First-principles data

Q: What does HSE06 give for CdZnSe2 (space group Pmc21)?
A: The theoretical energy gap is 1.8 eV.
As measured, CdZnSe2 (alloy, F-43m) has a band gap of 2.1 eV (experimental value quoted from Adachi's 2009 compilation).

Task: estimate the PBEsol result for intermetallic ZrAl2 (space group P6/mmm).
Answer: lowest ω_opt(Γ) (< 0 if imaginary) 141.0 cm⁻¹

Q: What does PBEsol give for CdFeCs2C6N6 (space group Fm-3m) (at p = 2 GPa)?
A: The mean atomic volume is 18 Å3/atom.

Task: estimate the PBEsol result for Ga4PAsSb2 (space group I-4).
Answer: enthalpy of formation -0.2 eV atom⁻¹

Q: What does r2SCAN give for InZn2 (space group C2/m)?
A: The enthalpy of formation is 0.1 eV atom⁻¹.

Q: What does r2SCAN give for Sn2Pb3Se4Te (space group R3m)?
A: The mean atomic volume is 30 Å3/atom.

Task: estimate the HSE06 result for YGaAlAs3 (space group C2221) (remark: doubtful: two programs disagree under PBEsol).
Answer: unit cell dimension b 17.51 Å

Q: What does DD-PBE0 give for KO4Cl (space group I-42m)?
A: The theoretical lowest direct band-gap energy E_dir is 11.30 eV.
When KO4Cl (Pnma) is measured, the band gap is 6.0 eV (approximate value).